formula	space group	case	theory	remark	result	expt.
monoclinic NiSiO3	C2/c	-	optB88-vdW	doubtful: it includes the strain energy of another functional's geometry	formation energy -2.02 eV/atom	-
FeRu2Sn3	Imma	-	PBEsol	-	density of states N(E) averaged over approximately EF ± 0.4 eV 0.646 states/eV per atom; spin polarisation of the electronic states near the Fermi level -32.50 %; highest Gamma-point phonon wavenumber of the calculated cell 253.9 1/cm; maximum site-projected spin moment 2.580 μB; energy relative to the composition-weighted average of FeSn and RuSn in their P6/mmm forms -82.92 meV/atom	-
tetragonal Fe3PtNi2(110) slab	P4/mmm	3.6 Å film	PBEsol	-	magnetic moment per atom 1.77 Bohr magnetons per atom	-
monoclinic Cu2SiS3(010) slab	-	16.6 Å film	PBEsol	-	E_vac − E_VBM 5.29 eV	-
B1 InAs	-	Ru_In, 1 in 16	r²SCAN	doubtful	energy of substitution 0.48 eV	-
V2Mo5	C2/m	-	PBEsol	-	wavenumber of the lowest-lying optical phonon at the Brillouin zone centre (negative if imaginary) 141.9 1/cm	-
tetragonal Ir3Ni4	I4/mmm	Ru_Ir (next to 8 Ir and 4 Ni), 1 in 15	PBEsol	-	energy of substitution -0.02 eV	-
defect chalcopyrite CoGa2S4	-	In_Co, 20% In	PBEsol+SOC	-	total spin magnetic moment of the cell 10.99 μB; maximum site-projected spin moment 2.113 μB	-
tetragonal ZrNi2Si2	I4/mmm	Zn_Si, 1 in 10	MS-B86bl	doubtful: it includes the strain energy of another functional's geometry	energy of substitution 1.60 eV	-
Ti3Sn5O16	C2	-	SevenNet-0 (machine-learned potential)	-	B0 170 GPa	-
Hg2Zn2SeTe3	P3m1	(11-20) surface, 6.6 Å film	WC	doubtful: it includes the strain energy of another functional's geometry	surface energy γ 0.26 J m-2	-
orthorhombic BaCrO4	Pnma	-	HSE06	-	computed widest band gap in the vicinity of the Fermi level 4.547 eV; computed electronic gap between occupied and empty levels 4.547 eV	band gap 2.63 eV (powder, UV-visible diffuse reflectance)